DFT (PBE) gives In2Al2PSbAs2 (#5) (remark: without LO-TO splitting) a highest-frequency Γ mode without LO–TO splitting of 394 cm-1.
PET-MAD-S 1.6+D3(BJ) (machine-learned potential) predicts that Cd4HgTe5 (#44) has a V/N of 34.6 A^3/atom.
MACE-MPA-0 (machine-learned potential) gives iron carbide (#63) (at 6 GPa) a V/N of 9.1 A^3/atom. When Fe3C (Pnma) at ambient pressure is measured, the volume is 9.67 Å³/atom (140 K, diffraction).
DFT-LDA gives Hf2RuNiSi2 (#166) a length of lattice vector a of 3.925 Å, a c-axis lattice parameter of 22.39 Å, a density of 9.554 g cm⁻³, an average nearest-neighbour interatomic distance of 2.483 Å, a minimum first-shell distance around Ni of 2.413 Å and a maximum distance from Ni to its first-shell neighbors of 2.556 Å.
DFT (PBE) predicts that A15 Nb3Ga (Pm-3n) has a density of electronic states g(E) within roughly 0.2 eV on either side of the Fermi level of 1.487 states/eV per atom.
DFT (PBEsol) gives ZrGeSi (C2/c) (-2.4% uniaxial strain along [001]) a length of lattice vector a of 5.128 Å, a unit-cell parameter b of 8.768 Å, a c-axis lattice parameter of 5.070 Å, a density of 6.370 g cm⁻³, an average nearest-neighbour interatomic distance of 2.652 Å and a minimum first-shell distance around Ge of 2.627 Å.
DFT (PBEsol) gives scandium aluminate (#155) (+0.75% biaxial strain in the (11-20) plane) (remark: doubtful) a harmonic mean of the directional hole effective masses of 1.779 m_0.
r2SCAN meta-GGA gives zinc-blende CdS (F-43m) a harmonic mean of the directional hole effective masses of 0.346 m_0. In experiments on CdS (phase not stated), the hole mass is 0.8 m_e (weighted average).
PET-OMat-S (machine-learned potential) gives lanthanum tantalate (#13) (+0.5% uniaxial strain along [001]) (remark: without LO-TO splitting) a highest-frequency Γ mode without LO–TO splitting of 766 cm-1. Measurements on unstrained LaTaO4 (P21/c) find a highest zone-centre phonon of 832 cm⁻¹ (polycrystal, 97.5% dense, infrared reflectivity fit).
DFT-LDA gives a two-dimensional crystal of chromium silicon telluride a theoretical band-gap energy of 0.45 eV.
TPSS gives IrPdGe2 (#26) a theoretical band-gap energy of 0.00 eV.
DFT-LDA gives MoVC2 (#164) a density of electronic states g(E) within roughly 0.2 eV on either side of the Fermi level of 0.711 states/eV per atom and a ⟨v_F⟩ of 3.154 10⁵ m/s.
DFT (PBEsol) gives a two-dimensional crystal of SbRhS4 an ionisation energy of 5.73 eV.
PET-OMat-S (machine-learned potential) predicts that LiNd2AgSb4 (#115) has a bulk elastic modulus of 56 GPa.
DFT (PBEsol) predicts that Ru3Pt2Ni3 (P4mm) has an E_form of 0.02 eV per atom.
DFT (PBEsol) gives VNbO4 (#65) (+0.5% biaxial strain in the (001) plane) a net spin moment of 0.30 Bohr magnetons per atom.
DFT (PBE) predicts that zinc germanium nitride (#166) has a theoretical E_g (direct) of 0.947 eV. Experiment gives ZnGeN2 (Pna21) a band gap of 3.2 eV.
MACE-MPA-0 (machine-learned potential) predicts that Sr2AlBiO6 (P4/mmm) has a V/N of 13.5 A^3/atom.
PET-OMat-S (machine-learned potential) predicts that MnFeNi2 (Pmmm) (+2% biaxial strain in the (001) plane, other dimensions held) (remark: doubtful: it relaxed to a cell whose proportions differ from the given one's by over 8%) has a strain energy E_s of 10.35 meV atom⁻¹ and an avg. in-plane stress (+ = tension) of 6.859 GPa.
DFT (PBEsol) predicts that Sr3Ti2SnO9 (#123) (-2.4% uniaxial strain along [001], other dimensions held) (remark: doubtful) has a harmonic mean of the directional hole effective masses of 1.108 m_0.
PBE+D3(BJ) gives HfTiPtSe6 (P3m1) an E_form of -0.92 eV per atom.
PET-OMAD-S (machine-learned potential) predicts that NbTiAlC (P-6m2) has a bulk elastic modulus of 147 GPa. When NbTiAlC (alloy, P63/mmc) is measured, the bulk modulus is 183 GPa (synchrotron XRD in diamond anvil cell).
HSE06@PBE predicts that SrCaSn (#62) has a theoretical band-gap energy of 0.65 eV.
DFT (PBE) predicts that FePO4 (Cmcm) (remark: not the ground state) has a V/N of 11.3 A^3/atom. Experiment gives FePO4 (P3121) a volume of 13.94 Å³/atom (diffraction).
rev-vdW-DF2 gives InPbS (#166) a density of electronic states g(E) within roughly 0.2 eV on either side of the Fermi level of 0.581 states/eV per atom.
DFT (PBE) predicts that Cs2KInI6 (#225) (+1.2% biaxial strain in the (001) plane) has an average electron effective mass of 0.32 m_0.
GFN1-xTB (tight binding) gives GaAlAs2 (P-4m2) (-3% biaxial strain in the (001) plane) a strain energy E_s of 11.26 meV atom⁻¹ and an avg. in-plane stress (+ = tension) of -2.750 GPa.
DFT (PBE) gives NiCu (#59) (+1.5% biaxial strain in the (001) plane) a density of electronic states g(E) within roughly 0.2 eV on either side of the Fermi level of 0.973 states/eV per atom, a ⟨v_F⟩ of 2.343 10⁵ m/s, a spin polarisation in the vicinity of the Fermi level of -45.88 % and a largest atomic spin magnetic moment of 0.301 μB.
DFT (PBE) gives w-BN (P63mc) a harmonic mean of the directional hole effective masses of 0.691 m_0.
DFT (PBE) gives Sn3Ge5 (#6) a density of electronic states g(E) within roughly 0.2 eV on either side of the Fermi level of 0.109 states/eV per atom.
LAK predicts that layered perovskite strontium orthotitanate (+1% biaxial strain in the (110) plane) (remark: doubtful) has an average electron effective mass of 0.70 m_0.
PBE+U predicts that Cs3FeF5 (#127) has a length of lattice vector a of 8.010 Å and a c-axis lattice parameter of 6.852 Å.